- BeSe in P-3m1, no. 164: HSE06+D3(BJ) theoretical band gap 3.80 eV [measured: BeSe (F-43m): band gap = 4.0 eV]
- CaTlSbBr2Cl4 in C2, no. 5: HSE06 theoretical band gap 3.65 eV
- Nb2Os3Sn2 in R3m, no. 160: LDA theoretical band gap 0.00 eV
- Lu2O2Te in P-3m1, no. 164, +1% (10-10) biaxial strain: DD-RSH-CAM+SOC theoretical band gap 0.91 eV
- KInRuH6 in P312, no. 149: r²SCAN theoretical band gap 2.40 eV
- Mo3WO12 in Pm: HISS theoretical band gap 3.20 eV
- SnO2 in C2/m, no. 12: r2SCAN+D3(BJ) theoretical band gap 1.83 eV [measured: SnO2 (rutile, P42/mnm): band gap = 3.7 eV]
- CdHg3ZnSe5 in Imm2, at 8 GPa: HSE06 theoretical band gap 0.79 eV
- CaAl2O4 in P21/m, -2.4% uniaxial strain along [100]: HSE06 theoretical band gap 6.80 eV
- ScTlS2 in R-3m, no. 166: HSE06 theoretical band gap 1.33 eV [measured: ScTlS2 (P63/mmc): band gap = 1.51 eV (optical)]
- RuB in P-6m2, no. 187: PBEsol theoretical band gap 0.00 eV
- NbMoSeTe3 in P3m1: rMGGAC theoretical band gap 0.00 eV
- SbGa3N3As in Cm, no. 8: HSE06 theoretical band gap 0.79 eV
- Ba2CoSi in R3m, no. 160: BEEF-vdW theoretical band gap 0.00 eV
- CaF2 in Fm-3m, +3% biaxial strain in the (110) plane, other dimensions held: HSE06 theoretical band gap 9.00 eV [measured: unstrained CaF2 (Fm-3m): band gap = 12.0 eV]
- MgGaAl in Imma, no. 74: PBEsol theoretical band gap 0.00 eV
- ordered Ba0.75Ca0.25O in Pm-3m, no. 221: HSE06 theoretical band gap 3.28 eV
- ordered Hg0.4Zn0.6S in R3m, no. 160, +2% strain applied along the [11-20] axis: PBE0 theoretical band gap 2.20 eV
- ordered As2Se1.5Te1.5 in Cm, no. 8, -3% (100) biaxial strain: evGW@r2SCAN theoretical band gap 0.67 eV [measured: unstrained As2Se1.5Te1.5 (alloy, amorphous): optical gap = 0.94 eV (optical absorption edge)]
- ordered Mg0.5Cd0.5S0.5Te0.5 in P3m1, no. 156, uniaxial ε_[0001] = +1%, ε_⊥ = 0: HSE06 theoretical band gap 1.51 eV
- Cd5HgSe4Te2 in P3m1, no. 156: SCAN0 theoretical band gap 1.30 eV
- Cs3AsO4 in P63, no. 173, constrained to the Tl3AsO4 lattice: DD-PBE0+SOC theoretical band gap 6.10 eV
- AlTaO4 in C2/m, no. 12: DSH theoretical band gap 7.37 eV
- Ag2CdThTe4 in P2/m, no. 10: DSH theoretical band gap 0.77 eV
- ordered In0.6Al0.4N in I-4m2, no. 119: B3PW91 theoretical band gap 1.88 eV [measured: In0.6Al0.4N (alloy, P63mc): optical gap = 2.3 eV (film, 298 K, apparent gap, high residual carrier concentration, optical transmittance)]
- Hf3N4 in C2/m, no. 12: HSEsol theoretical band gap 1.82 eV [measured: Hf3N4 (cubic Th3P4 type, I-43d): band gap = 1.8 eV (nearly direct; spectroscopy combined with theory, soft X-ray spectroscopy)]
- PNO2F6 in Cmmm, no. 65, P = 0.5 GPa: rVV10 theoretical band gap 2.97 eV
- Pt2CoAl3 in P4/mmm, no. 123, -0.75% strain applied along the [110] axis: AM05 theoretical band gap 0.00 eV
- TaB in Cmcm, +1.6% biaxial strain in the (001) plane, other dimensions held: HSE06 theoretical band gap 0.00 eV [measured: unstrained TaB (Cmcm): band gap = 0 eV (a metal, no gap)]
- ordered GaP0.25As0.5Sb0.25 in I-4, no. 82: TASK theoretical band gap 1.39 eV
- Sc2S in P63/mmc, no. 194: r2SCAN+rVV10 theoretical band gap 0.00 eV
- Pb2CdSSe2 in P-3m1, no. 164: HSE06 theoretical band gap 1.09 eV